First-principles data

V₅Sb₄ [I4/m] / r²SCAN / lattice constant a: 9.831 Å / lattice constant c: 3.461 Å / density: 7.365 g/cm³ / mean distance to the nearest neighbour: 2.672 Å; vs experiment: a = 9.81, c = 3.5 Å (Ti5Te4 type)
PtS (platinous sulfide) [P4₂/m] / r²SCAN / lattice constant a: 6.451 Å / lattice constant c: 6.617 Å / density: 10.96 g/cm³ / mean distance to the nearest neighbour: 2.325 Å; vs experiment: PtS (cooperite, tetragonal, P42/mmc): density = 10.04 g/cm³
Sc₃RuIr₂Ga₃ [P-62m] / r²SCAN / lattice constant a: 7.327 Å / lattice constant c: 3.204 Å / density: 9.248 g/cm³ / mean distance to the nearest neighbour: 2.669 Å
K₂SeF₂Cl₄ [I4/mmm] / HSE06 / lattice constant a: 7.032 Å / lattice constant c: 9.133 Å / density: 2.478 g/cm³ / mean distance to the nearest neighbour: 2.454 Å
YSc₃O₆ [R-3] / r²SCAN / lattice constant a: 5.556 Å / lattice constant c: 14.85 Å / density: 4.012 g/cm³ / mean distance to the nearest neighbour: 2.087 Å
Hf₃NbRh₁₂ [Im-3m] / r²SCAN / lattice constant a: 7.803 Å / density: 13.03 g/cm³ / mean distance to the nearest neighbour: 2.743 Å / shortest distance from Rh to its first shell of neighbours: 2.740 Å / longest distance from Rh to its first shell of neighbours: 2.778 Å
AsNS₂F₆ [C2/m], at 8 gigapascals / HSE06+D3 / lattice constant a: 8.884 Å / lattice constant b: 5.551 Å / lattice constant c: 5.109 Å / density: 3.520 g/cm³ / mean distance to the nearest neighbour: 1.651 Å / change in volume: -23.39 %; vs experiment: AsNS2F6 (C2/m): a = 9.554, b = 6.597, c = 5.302 Å (single crystal, 293 K, single-crystal X-ray diffraction, on the paper's own axes); AsNS2F6 (monoclinic, C2/m) at ambient pressure: density = 2.66 g/cm³ (single crystal, 293 K, X-ray density, X-ray diffraction)
Cd₂Mn₂SSe₃ [P1] / r²SCAN / lattice constant a: 4.182 Å / lattice constant b: 6.855 Å / lattice constant c: 7.277 Å / density: 4.805 g/cm³ / mean distance to the nearest neighbour: 2.524 Å / shortest distance from S to its first shell of neighbours: 2.454 Å
Sc₃Y₂Ga₂N₇ [R3m], -2.4% (0001) biaxial strain / r²SCAN / lattice constant a: 3.159 Å / lattice constant c: 55.05 Å / density: 5.760 g/cm³ / mean distance to the nearest neighbour: 2.222 Å / shortest distance from Y to its first shell of neighbours: 2.329 Å / longest distance from Y to its first shell of neighbours: 2.351 Å
Y₃ZrRh₄ [P4/mmm], +1% (001) biaxial strain / r²SCAN / lattice constant a: 3.383 Å / lattice constant c: 13.73 Å / density: 8.128 g/cm³ / mean distance to the nearest neighbour: 2.901 Å / shortest distance from Y to its first shell of neighbours: 2.938 Å / longest distance from Y to its first shell of neighbours: 3.466 Å
Hf₄MoWPb₂ [P4/mmm] / r²SCAN / lattice constant a: 4.988 Å / lattice constant c: 6.536 Å / density: 14.38 g/cm³ / mean distance to the nearest neighbour: 2.944 Å / shortest distance from Pb to its first shell of neighbours: 3.065 Å / longest distance from Pb to its first shell of neighbours: 3.527 Å
Ta₈Ru₃Zn [P4/mmm], at 4 gigapascals / r²SCAN / lattice constant a: 3.195 Å / lattice constant c: 19.07 Å / density: 15.50 g/cm³ / mean distance to the nearest neighbour: 2.738 Å / shortest distance from Ta to its first shell of neighbours: 2.707 Å / longest distance from Ta to its first shell of neighbours: 3.249 Å
MoS₃ (molybdenum(VI) sulfide) [Pnma] / r²SCAN+rVV10 / lattice constant a: 14.93 Å / lattice constant b: 4.419 Å / lattice constant c: 5.916 Å / density: 3.271 g/cm³ / mean distance to the nearest neighbour: 2.184 Å / shortest distance from S to its first shell of neighbours: 2.104 Å
NiGaSe2 [P-4m2] / r²SCAN / lattice constant a: 3.832 Å / lattice constant c: 5.674 Å / density: 5.707 g/cm³ / mean distance to the nearest neighbour: 2.352 Å / shortest distance from Ga to its first shell of neighbours: 2.454 Å / longest distance from Ga to its first shell of neighbours: 2.454 Å
Ni₆InSb [P4/mmm] / r²SCAN / lattice constant a: 3.690 Å / lattice constant c: 7.377 Å / density: 9.735 g/cm³ / mean distance to the nearest neighbour: 2.593 Å
Sn₂Cu₅S₇ [C2], -1.2% (100) biaxial strain / r²SCAN / lattice constant a: 12.20 Å / lattice constant b: 5.324 Å / lattice constant c: 8.399 Å / density: 4.786 g/cm³ / mean distance to the nearest neighbour: 2.296 Å / shortest distance from Cu to its first shell of neighbours: 2.265 Å; vs experiment: Sn2Cu5S7 (C2): a = 12.058, b = 5.406, c = 8.503 Å (293 K, synchrotron powder diffraction, on the paper's own axes)
Ni₈PdAuSn₂ [P-1], at 2.5 gigapascals / r²SCAN / lattice constant a: 4.496 Å / lattice constant b: 5.959 Å / lattice constant c: 6.488 Å / density: 10.99 g/cm³ / mean distance to the nearest neighbour: 2.552 Å / shortest distance from Au to its first shell of neighbours: 2.579 Å
InGa₇Se₇S [P3m1], at 6 gigapascals / r²SCAN+D3(BJ) / lattice constant a: 3.654 Å / lattice constant c: 30.15 Å / density: 5.657 g/cm³ / mean distance to the nearest neighbour: 2.407 Å / shortest distance from Ga to its first shell of neighbours: 2.332 Å / longest distance from Ga to its first shell of neighbours: 2.542 Å
Hf3SSe2Te3 [P3m1], -1.6% biaxial strain in the (0001) plane / r²SCAN+rVV10 / lattice constant a: 3.769 Å / lattice constant c: 19.59 Å / density: 7.634 g/cm³ / mean distance to the nearest neighbour: 2.723 Å / shortest distance from Hf to its first shell of neighbours: 2.532 Å / longest distance from Hf to its first shell of neighbours: 2.850 Å
beta-trilithium nitride / HSE06 / lattice constant a: 3.506 Å / lattice constant c: 6.248 Å / density: 1.739 g/cm³ / mean distance to the nearest neighbour: 2.037 Å / shortest distance from N to its first shell of neighbours: 2.024 Å / longest distance from N to its first shell of neighbours: 2.292 Å; vs experiment: a = 3.562, c = 6.336 Å (293 K, powder X-ray diffraction); Li3N (hexagonal, P6/mmm): density = 1.27 g/cm³ (298 K)
Fe₄TiSi₃ [P4/mmm], -2% (001) biaxial strain / r²SCAN / lattice constant a: 3.848 Å / lattice constant c: 5.625 Å / density: 7.088 g/cm³ / mean distance to the nearest neighbour: 2.367 Å / shortest distance from Ti to its first shell of neighbours: 2.417 Å / longest distance from Ti to its first shell of neighbours: 2.417 Å
W₂N₃ (ditungsten trinitride) [P6₃/mmc], at 1.5 gigapascals / r²SCAN+D3(BJ) / lattice constant a: 2.884 Å / lattice constant c: 15.20 Å / density: 12.43 g/cm³ / mean distance to the nearest neighbour: 2.042 Å / shortest distance from W to its first shell of neighbours: 2.000 Å / longest distance from W to its first shell of neighbours: 2.212 Å; vs experiment: W2N3 (P63/mmc) at ambient pressure: a = 2.89, c = 15.286 Å
cubic Y2O3 [Ia-3] / r²SCAN / lattice constant a: 10.61 Å / density: 5.021 g/cm³ / mean distance to the nearest neighbour: 2.251 Å; vs experiment: a = 10.603 Å (cubic), density = 5.04 g/cm³ (bixbyite)
GaAlSe₃ [Cmc2₁], +2% [001] uniaxial strain / r²SCAN+D3(BJ) / lattice constant a: 3.767 Å / lattice constant b: 19.72 Å / lattice constant c: 6.349 Å / density: 4.699 g/cm³ / mean distance to the nearest neighbour: 2.417 Å / shortest distance from Se to its first shell of neighbours: 2.379 Å